crystal & symmetry & system & method & result & experimental value \\
\hline
rhombohedral ordered In$_{0.5}$Ga$_{0.5}$Se & R3m & carriers: electrons, per-atom: 0.05 & DFT (r2SCAN) & T$_{c}$ at 0.05 e/atom electron doping (r2SCAN) 3.6 K; anisotropic T$_{c}$ at a doping of 0.05 electrons per atom (r2SCAN) 3.5 K; e-ph coupling parameter for 0.05 excess electrons per atom using the r²SCAN functional 0.74; r2SCAN logarithmically averaged phonon energy ħω_log with 0.05 added electrons per atom 8.6 meV & - \\
LuYNiRh & F-43m & - & DFT (r2SCAN) & atomic volume 18.9 Å³ per atom & - \\
trigonal Sn$_{3}$AgPd$_{2}$Mg$_{3}$Li & P3m1 & - & r²SCAN+rVV10 & enthalpy of formation -0.46 eV atom⁻¹ & - \\
orthorhombic Mg$_{6}$Li$_{8}$Rb$_{5}$H$_{8}$F$_{17}$ & Amm2 & - & r²SCAN+rVV10 & shear modulus 47 GPa; Young modulus 113 GPa & - \\
orthorhombic HgAl2SiAs4 & Pmn2_1 & temperature: 300, grain: 50 & hybrid DFT (HSE06) & c-axis lattice thermal conductivity at 300 K from the Boltzmann transport equation with HSE06 6.86 W/mK; fraction of bulk lattice thermal conductivity retained at a grain size of 50 nm at 300 K (HSE06) 37 % & - \\
orthorhombic LiC$_{6}$ & Cmmm & - & DFT (r2SCAN) & incompressibility 169 GPa & - \\
hexagonal BiPb$_{2}$In & P$\bar{6}$m2 & (11$\bar{2}$2) slab & r²SCAN+rVV10 & work function φ 3.92 eV & - \\
orthorhombic V$_{2}$SrO$_{4}$ & C222$_{1}$ & - & r²SCAN+U & atomic volume 11.3 Å³ per atom & - \\
SrLaNiO4 & I4mm & (001) surface & DFT (r2SCAN) & surface energy γ 0.90 J m-2 & - \\
Li4Al3NbO8 & P3m1 & - & DFT (r2SCAN) & total magnetic moment per atom 0.00 μ_B/atom & - \\
trigonal WTeSe & P$\bar{3}$m1 & - & hybrid DFT (HSE06) & calculated E$_{g}$^dir 1.70 eV & - \\
trigonal Be$_{5}$ZnO$_{6}$ & P31m & - & DFT (r2SCAN) & atomic volume 7.5 Å³ per atom & - \\
rhombohedral MgCaS$_{2}$ & R$\bar{3}$m & - & DFT (r2SCAN) & electronic dielectric permittivity ε$_{el}$ (r2SCAN meta-GGA) 4.80 & - \\
rhombohedral MgCsH$_{3}$ & R$\bar{3}$m & - & hybrid DFT (HSE06) & calculated E$_{g}$^dir 4.26 eV & - \\
tetragonal Os$_{2}$CaO$_{6}$ & P4$_{2}$/mnm & - & DFT (r2SCAN) & shear modulus 79 GPa; Young modulus 211 GPa & - \\
cubic PtCaSi & P2$_{1}$3 & (221) slab & DFT (r2SCAN) & surface energy γ 1.31 J m-2 & - \\
BiSbF6 & Pmn21 & - & DFT (r2SCAN) & calculated density 6.18 g cm⁻³; E$_{hull}$ (compound itself excluded from the hull) 26 meV per atom; cohesive energy per atom 3.78 eV atom⁻¹ & - \\
rhombohedral N$_{2}$H$_{8}$Pb$_{2}$BiTe$_{3}$F$_{3}$ & R3m & - & r²SCAN with spin-orbit coupling & VB-edge spin splitting Δ$_{v}$ from r2SCAN 107 meV; CBM spin splitting (r2SCAN) 397 meV; linear spin-splitting coefficient at the conduction band minimum (r2SCAN) 3.09 eV Å; Rashba character of the spin texture around the conduction band minimum in r²SCAN 100 %; single-axis share of the spin texture at the conduction band minimum in r²SCAN 50 % & - \\
tetragonal Cu$_{4}$SiAsSe$_{4}$ & I$\bar{4}$ & - & DFT (r2SCAN) & atomic volume 20.3 Å³ per atom & - \\
tetragonal ordered Mg$_{0.5}$Hg$_{0.5}$SiP$_{2}$ & I$\bar{4}$ & - & hybrid DFT (HSE06) & calculated E$_{g}$^dir 2.21 eV; calculated E$_{g}$ (with SOC) 2.19 eV; calculated density 4.02 g cm⁻³; E$_{hull}$ (compound itself excluded from the hull) -5 meV per atom & - \\
trigonal ZnTiN$_{2}$ (zinc titanium nitride) & P3m1 & - & DFT (PBEsol) & shear modulus 58 GPa; Young modulus 160 GPa & - \\
hexagonal MgK$_{6}$Cl$_{8}$ & P6$_{3}$/mmc & - & Boltzmann equation in the hybrid HSE06 & average phonon linewidth-to-frequency ratio at 300 K from the Boltzmann transport equation with HSE06 5.96 % & - \\
Li3Ta3OS2F12 & Cc & - & r²SCANh, of the electrons alone, at long wavelengths & n$_{max}$ − n$_{min}$ 0.375; index of refraction (n) 1.584 & - \\
monoclinic Cd$_{3}$Ca$_{2}$Sr$_{4}$Sb$_{6}$ & Pm & temperature: 300 & Boltzmann equation in r²SCAN+rVV10 & average frequency-normalised phonon broadening at 300 K from r2SCAN including dispersion interactions 2.8 %; off-diagonal share of the phonon thermal conductivity at 300 K (r2SCAN including dispersion interactions) 36 % & - \\
Ru2TiGe & Fm-3m & temperature: 300, mass of: Ge, mass: 28.0 & Boltzmann equation in r²SCAN+rVV10, with Ge's mass set to 28 & mean phonon Γ/ω at 300 K (r2SCAN BTE, atomic mass of one species altered) 0.41 %; relative coherence contribution to the lattice thermal conductivity at 300 K (BTE, r2SCAN, one element's mass changed) 0.61 %; relative weight of four-phonon processes in the scattering of heat-conducting phonons at 300 K after changing the mass of one atomic species (r2SCAN Boltzmann transport) 3.6 %; phonon mean free path at 50% cumulative lattice thermal conductivity at 300 K (BTE, r2SCAN, one element's mass changed) 31.9 nm & - \\
monoclinic V$_{2}$BrClF$_{4}$ & P2/m & - & r²SCAN+U+rVV10 & atomic volume 17.5 Å³ per atom & - \\
tetragonal HfBaN$_{2}$ & P4/nmm & - & DFT (r2SCAN) & electronic dielectric permittivity ε$_{el}$ (r2SCAN meta-GGA) 6.49 & - \\
alpha-mercurous molybdate & C2/c & - & DFT (r2SCAN) & calculated E$_{g}$^dir 2.18 eV; calculated E$_{g}$ (with SOC) 2.05 eV & - \\
triclinic Nb$_{2}$Be$_{2}$O$_{7}$ & P$\bar{1}$ & - & DFT (r2SCAN) & total magnetic moment per atom 0.00 μ_B/atom & - \\
tetragonal GeO$_{2}$ (germanium dioxide) & I4$_{1}$/amd & - & hybrid DFT (HSE06) & calculated band gap E$_{g}$ 4.56 eV & GeO2 (rutile, P42/mnm): band gap 4.68 eV (10 K, optical absorption) \\
orthorhombic HfMg$_{2}$B$_{6}$ & Cmmm & - & DFT (PBEsol) & total magnetic moment per atom 0.00 μ_B/atom & - \\
delafossite copper aluminum oxide & R$\bar{3}$m & - & fully quasi-harmonic phonons in HSE06 (with r²SCAN's k-mesh correction) & directionally averaged coefficient of linear thermal expansion at 300 K from HSE06 within the full quasiharmonic approximation 6.4 10⁻⁶/K & linear thermal expansion coefficient 11 10⁻⁶/K (delafossite, along a) \\